When V2WMoS8 (Pmm2, #25) (ε_biax = +1.5% in the (010) plane) is calculated with PBE+D3(BJ), the longest distance from Mo to its first shell of neighbours is 2.399 Å and the strain normal to the (010) plane is -0.736 %. When HfSi3O8 (R3m, #160) is calculated with SevenNet-l3i5 (machine-learned potential), the energy of formation is -2.87 eV/atom. When ZrTaN2 (P-3m1, #164) is calculated with DFT (PBE), the bulk modulus is 266 GPa. When a sheet of WTe2 is calculated with DFT (PBEsol), the ionization energy is 4.75 eV. When ZrCl4 (P2/c, #13) (-1.5% axial strain in the [010] direction) is calculated with PBE+D3(BJ), the volume is 27.3 Å³/atom. Experimentally, unstrained ZrCl4 (P2/c) has a volume of 27.82 Å³/atom (diffraction). We ran DFT (PBEsol) on Al3Sn (I4/mmm, #139) and found that its density of states within about 0.2 eV of the Fermi level is 0.436 states/eV per atom. When NbSi3C4 (P3m1, #156) is calculated with PW91, the density of states within about 0.4 eV of the Fermi level is 0.174 states/eV per atom. When In3GaO6 (R3) (+2.4% biaxial strain in the (11-20) plane) is calculated with PET-MAD-S 1.6 (machine-learned potential), the volume is 12.2 Å³/atom. When Y3InS3Se3 (R3m, #160) is calculated with PET-OMAD-S+D3(BJ) (machine-learned potential), the lowest optical phonon at the zone centre (negative if imaginary) is 23.19 cm⁻¹. When 24R-SiC (R3m) is calculated with DFT-LDA, the mean electron mass is 0.45 m_e. Experimentally, SiC (α, P63mc) has an electron mass of 0.6 m_e (averaged effective mass). When EuSrO2 (P2/m, #10) (+3.6% axial strain in the [001] direction) is calculated with DFT (r2SCAN), the volume is 17.0 Å³/atom. We ran PET-OMat-S (machine-learned potential) on TiCoSi4 (Amm2, #38) and found that its bulk modulus is 130 GPa. When PtRuGeSi (P4mm, #99) is calculated with DFT (PBEsol), the density is 11.47 g/cm³, the mean distance to the nearest neighbour is 2.484 Å, the lattice constant a is 3.326 Å, the lattice constant c is 5.194 Å and the mean distance from the Ru site to its 6 nearest neighbours is 2.528 Å. When Cs2PdBr6 (Fm-3m, #225) (lattice parameters set to Cs2PdI6 values) is calculated with DFT (PBEsol), the lowest optical phonon at the zone centre (negative if imaginary) is 22.61 cm⁻¹. When Pb2GeSiO8 (P3) is calculated with DFT (PBEsol) (remark: doubtful), the hole mass (harmonic mean over directions) is 4.180 m_e. We ran MACE-MPA-0 (machine-learned potential) on LiTaO3 (Cmcm) and found that its shear modulus (Hill average) is 14.34 GPa, its Young's modulus (Hill average) is 39.98 GPa, its Poisson's ratio (Hill average) is 0.394, its longitudinal speed of sound in a polycrystal is 3.934 km/s, its transverse speed of sound in a polycrystal is 1.645 km/s and its elastic Debye temperature is 225.7 K. In experiments on LiTaO3 (R3c), the Young's modulus is 200 GPa (approximate value) and the longitudinal speed of sound is 6.19 km/s (acoustic velocity for backward Brillouin scattering). In experiments on LiTaO3 (trigonal, R3c), the shear modulus is 92.02 GPa (298 K, Hill average of measured adiabatic single-crystal elastic constants), the Poisson's ratio is 0.207 (298 K, Hill average of measured adiabatic single-crystal elastic constants), the transverse speed of sound is 3.514 km/s (298 K, Hill average of measured adiabatic single-crystal elastic constants) and the Debye temperature is 527.6 K (298 K, from elastic constants, Hill average of single-crystal elastic constants).